When PbBaSO<sub>6</sub> (space group P312) is calculated with HISS+SOC (remark: without LO-TO splitting), the ω<sub>max</sub>(Γ) is 792 cm^-1. When triclinic O5 Rb2 S1 Se1 (space group P1, #1) is calculated with GW (G₀W₀@HSE06), the calculated bandgap energy is 7.4 eV. When PdYLiSi (space group F-43m) is calculated with DFT (PBEsol), the directionally averaged hole effective mass (harmonic mean) is 0.279 m_0, the Hill shear modulus is 44.14 GPa, the E<sub>VRH</sub> is 116.0 GPa, the elastic tensor component C<sub>11</sub> is 149.4 GPa and the elastic tensor component C<sub>12</sub> is 81.22 GPa. We ran MS-PBEl on Ti<sub>2</sub>VSiC<sub>4</sub> (space group P3m1) (uniaxially strained by -1.5% along [11-20]) and found that its electronic density of states near the Fermi level (within about 0.2 eV) is 0.285 states/eV per atom. We ran r2SCAN+SOC on Mn<sub>2</sub>CaSi<sub>2</sub>N (space group I4/mmm) (remark: not the ground state) and found that its electronic density of states near the Fermi level (within about 0.2 eV) is 0.526 states/eV per atom, its maximum local spin moment is 2.607 μ_B and its maximum magnitude of the site-projected orbital moment is 0.010 μ_B. When orthorhombic CaF<sub>2</sub> is calculated with optB88-vdW, the minimum optical phonon frequency ω<sub>min</sub> at the Γ point (imaginary modes negative) is 82.60 cm^-1. When Sn<sub>3</sub>SiO<sub>8</sub> (space group P-4m2) (under 2.5 GPa) is calculated with HSE06 hybrid DFT (remark: without LO-TO splitting), the ω<sub>max</sub>(Γ) is 876 cm^-1. When AlIn<sub>4</sub>Sb<sub>5</sub> (space group R3m) is calculated with DFT (PBEsol) (remark: without LO-TO splitting), the ω<sub>max</sub>(Γ) is 303 cm^-1. We ran DFT (PBEsol) on rock salt ZrN (ε = +3% along [111], all other strain components zero) and found that its ρλ perpendicular to the c-axis is 6.949 10⁻¹⁶ Ω m², its c-axis resistivity scaling figure of merit (ρ<sub>0λ</sub>) is 6.942 10⁻¹⁶ Ω m², its elastic strain energy is 13.92 meV per atom and its σ (uniaxial, tension positive) is 12.39 GPa. We ran DFT-LDA on NiAgYB<sub>2</sub>C (space group I-4m2) and found that its electronic density of states near the Fermi level (within about 0.2 eV) is 0.478 states/eV per atom. When In2SeS (space group R3m) is calculated with RPA@r2SCAN (remark: doubtful: it includes the strain energy of another functional's geometry), the heat of formation is -0.6 eV per atom. When Au<sub>3</sub>V<sub>3</sub>Nb (space group P6mm) is calculated with DFT (PBEsol) (remark: not the ground state; doubtful), the electronic density of states near the Fermi level (within about 0.4 eV) is 1.268 states/eV per atom and the highest Γ-point phonon frequency of the simulation cell is 284.8 cm^-1. We ran PET-MAD-S 1.6 (machine-learned potential) on CdKI<sub>2</sub>Br (space group P4/mmm) and found that its heat of formation is -1.3 eV per atom. When Pd2CuAl (space group Cmmm) is calculated with DFT (PBEsol), the atomic volume is 13 A^3/atom. We ran optB88-vdW on HfTaNi4Si4 (space group Cmmm) and found that its electronic density of states near the Fermi level (within about 0.2 eV) is 0.551 states/eV per atom. When Mo<sub>2</sub>W<sub>2</sub>Te<sub>3</sub>S<sub>3</sub>Se<sub>2</sub> (space group Pm) is calculated with rVV10 (remark: doubtful: it relaxed to a cell whose proportions differ from the given one's by over 8%), the calculated bandgap energy is 0.7 eV. We ran DFT (PBEsol) on CuLaO<sub>2</sub> (space group P6<sub>3</sub>/mmc) ((0001) in-plane biaxial strain of -0.5%) and found that its atomic volume is 18 A^3/atom. In experiments on unstrained CuLaO2 (R-3m), the volume is 18.10 Å³/atom (diffraction). We ran r2SCAN+SOC on NbPd (space group Pmma) and found that its electronic density of states near the Fermi level (within about 0.2 eV) is 0.939 states/eV per atom and its Fermi-surface average of v<sub>F</sub> is 3.804 10⁵ m/s. We ran r2SCAN meta-GGA on Ag2Hg2P2Se7S (space group P1) and found that its electron band mass is 0.18 m_0. We ran DD-PBE0 on ZnMgGeS<sub>4</sub> (space group I-4) and found that its calculated bandgap energy is 3.8 eV. We ran MACE-MPA-0 (machine-learned potential) on BiLaO<sub>2</sub>Se (space group P2<sub>1</sub>/m) (uniaxially strained by +3% along [001]) and found that its atomic volume is 22 A^3/atom. We ran r2SCAN meta-GGA on CdAlBiSe (space group R3m) (remark: without LO-TO splitting) and found that its ω<sub>max</sub>(Γ) is 337 cm^-1. We ran DFT (PBEsol) on HgZnTe2 (space group R3m) and found that its atomic volume is 31 A^3/atom. When YNiHgSi2 (space group I-4m2) is calculated with HSE06 hybrid DFT, the K<sub>0</sub> is 118 GPa.